compound & symmetry & system & theory & computed electronic band gap [eV] & experimental value \\
\hline
Ge1 K1 N1 O1 & Pca21 & - & HSEsol & 4.6 & - \\
LiGdPb6 & P63/mmc & - & DFT-r2SCAN & 0.0 & - \\
A15 V3Sn & - & spin polarisation off & DFT-r2SCAN & 0.0 & V3Sn (Pm-3n): band gap = 0 eV (a metal, no gap) \\
thortveitite-type Mn2V2O7 & - & - & r2SCAN+U+rVV10 & 1.1 & band gap = 1.75 eV (beta, monoclinic thortveitite-like, powder, UV-vis diffuse reflectance) \\
Al2 As1 Ir1 La1 & I4mm & - & DFT-PBE & 0.0 & - \\
Hg1 Mn1 Te1 & P4/nmm & - & DFT-r2SCAN & 0.0 & - \\
Fe1 O8 Re2 & C2/m & - & DFT-HSE06 & 2.6 & - \\
cotunnite-type PbF2 & - & - & G0W0 with spin-orbit coupling & 6.3 & PbF2 (cubic, Fm-3m): band gap = 5.0 eV \\
Be3 Cl5 H1 & Cc & - & DFT-HSE06 & 7.9 & - \\
Ir2 Pb1 Se3 & P21 & - & DFT-HSE06 & 0.0 & - \\
Au1 K1 Te2 & Pmmm & - & DFT-HSE06 & 0.0 & - \\
Be2 H6 Mg1 & I-42d & - & DFT-HSE06 & 5.7 & - \\
ordered Sr0.5Ca0.5Ga2 & P-6m2 & - & DFT-r2SCAN & 0.0 & - \\
Br4 Na2 Pd1 & P21/c & - & DFT-HSE06 & 2.3 & - \\
CaMnTeO6 & P312 & - & DFT-r2SCAN & 2.8 & - \\
Li6 O6 Sc1 Y1 & R3 & - & DFT-HSE06 & 6.5 & - \\